Within bond-order (force field), ordered CdSe0.5Te0.5 (P3m1, #156) is found to have a K0 of 43 GPa.

wurtzite indium(III) arsenide was studied in PET-OMat-S+D3(BJ) (machine-learned potential), where its atomic volume equals 28.6 Å3/atom. When InAs (F-43m) is measured, the volume is 27.79 Å³/atom (diffraction).

ordered TiGa0.75Al0.25 (Pmmm, #47) was studied in WC, where its electronic density of states near the Fermi level (within about 0.2 eV) equals 0.762 states/eV per atom.

Within PBEsol, Co2Fe5 (Fmmm, #69) ((001) biaxial strain, ε = +2.4%) is found to have a maximum first-shell bond length around iron of 2.480 angstrom and a lattice strain perpendicular to the (001) planes of -1.781 %.

HgPb2B2O6 (R-3m, #166) was studied in r²SCAN, where its density equals 8.259 g/cm³, its average nearest-neighbor distance equals 1.712 angstrom, its a equals 5.319 angstrom, its lattice parameter c equals 18.04 angstrom and its ⟨d⟩ from the Pb site to its 12 NNs equals 2.822 angstrom.

Sn3TiS4Se4 (P3m1, #156) was studied in PBE+D3(BJ), where its formation energy equals -0.63 eV atom⁻¹.

Within PBE, molybdenum mononitride (P63/mmc, #194) ((0001) biaxial strain, ε = +1%) is found to have an a of 2.884 angstrom, a lattice parameter c of 11.34 angstrom, a density of 8.946 g/cm³, an average nearest-neighbor distance of 2.171 angstrom, a minimum distance from Mo to its nearest neighbors of 2.156 angstrom and a maximum first-shell bond length around molybdenum of 2.217 angstrom. When unstrained MoN (hexagonal) is measured, the density is 9.2 g/cm³ (298 K).

In2CS (R3m, #160) ((0001) biaxial strain, ε = +2%) was studied in PBEsol, where its energy relative to the unstrained structure equals 8.512 meV per atom and its average in-plane stress (tensile positive) equals 3.282 GPa.

wurtzite AlN (P63mc) (-0.75% biaxial strain in the (0001) plane) was studied in GW (G0W0 from PBE), where its calculated minimum direct energy gap equals 6.016 eV. When unstrained AlN (P63mc) is measured, the band gap is 6.23 eV (300 K).

Within r²SCAN, ZrGe (Fm-3m) is found to have a calculated E_gap of 0.00 eV. In the lab, ZrGe (Pnma) shows a band gap of 0 eV (metallic, no gap).

wurtzite Si0.5Ge0.5 (P63mc, #186) was studied in PET-OMat-S (machine-learned potential), where its shear modulus (VRH average) equals 51.93 GPa, its VRH Young's modulus equals 125.4 GPa and its ΔE relative to Cm equals 14.25 meV per atom.

Within GLLB-SC, GaAl2P3 (P3m1) is found to have a calculated minimum direct energy gap of 3.189 eV.